We ran B3LYP on Fe₂Ca₃Si₃O₁₂ (Ia3̄d) and found that its bulk modulus is 146 GPa. In experiments on it, the bulk modulus is 158.8 GPa (andradite, 298 K).
We ran DFT-PBE on PdCrO2 (R-3m) and found that its volume is 11.3 Å³/atom.
When alpha-WCl₆ is calculated with DFT-HSE06, the lattice constant a is 6.830 Å and the lattice constant c is 18.209 Å. In experiments on it, a = 6.1, c = 16.71 Å (α).
We ran DFT-r2SCAN on spinel Cr₂CdS₄ and found that its spin moment of Cr is 2.81 μB. Measurements on Cr2CdS4 (Fd-3m) find an ordered moment of 3 μB (normal cubic spinel, single crystal, for Cr, 2 K, SQUID magnetometry).
We ran DFT-PBE on CdCs₂Ge₃Se₈ (P2₁2₁2₁) and found that its volume is 35.4 Å³/atom. When it is measured, the volume is 31.10 Å³/atom (293 K, diffraction).
We ran HSE06+D3 on monoclinic Li₂CO₃ and found that its calculated least direct gap is 7.39 eV. Experiment gives it an optical gap of 7.5 eV (roughly, between 7.1 and 7.6 eV by the onset's assumed shape, at 295 K, by reflection electron energy loss spectroscopy).
We ran optB88-vdW on alpha-Tb and found that its lattice constant a is 3.583 Å and its lattice constant c is 5.618 Å. Measurements on it find a = 3.601, c = 5.694 Å.
When c-BAs (using the r²SCAN-relaxed structure) is calculated with QSGW, the calculated band gap is 2.23 eV. Measurements on it find a band gap of 1.82 eV (zincblende).